Calculated properties

MoHfN2 in P-3m1 / TPSS / V/N: 10.9 Å³ per atom
Sn2Cu3Co3 in Pmm2, uniaxially strained by -0.75% along [010] / DFT-PBEsol / V/N: 12.9 Å³ per atom
LuY3O6 in R3, (0001) biaxial strain, ε = +3.6% / DFT-PBE / V/N: 15.1 Å³ per atom
CdPbSeTe in R3m, uniaxially strained by -1.6% along [0001] / revTPSS / V/N: 28.1 Å³ per atom
Ba3SiSe in Pm-3m / DFT-PBE / V/N: 46.5 Å³ per atom
Sn5Pb5S6Te4 in Cm, (100) biaxial strain, ε = -1.2% / PET-OMAD-S (machine-learned potential) / V/N: 27.3 Å³ per atom
Mo2NbTaC2 in P3m1, 10% unlike-species pairs, P3m1 ordering / PET-OMat-S (machine-learned potential) / V/N: 13.3 Å³ per atom
β-TaNO, (010) biaxial strain, ε = +1.6% / DFT (LDA) / V/N: 10.6 Å³ per atom; vs measured: unstrained TaNO (P21/c): volume 10.76 Å³/atom (diffraction)
AgAuSb in P4/nmm / DFT-PBEsol / V/N: 20.7 Å³ per atom
V6CN5 in P2/m, (001) biaxial strain, ε = +2% / DFT-r2SCAN / V/N: 8.9 Å³ per atom
FeHfGe in P-62m / DFT-PBE / V/N: 15.4 Å³ per atom
scandium aluminate perovskite, (010) biaxial strain, ε = +0.75% / DFT-PBEsol / V/N: 9.4 Å³ per atom; vs measured: unstrained ScAlO3 (Pnma): volume 9.30 Å³/atom (293 K, diffraction)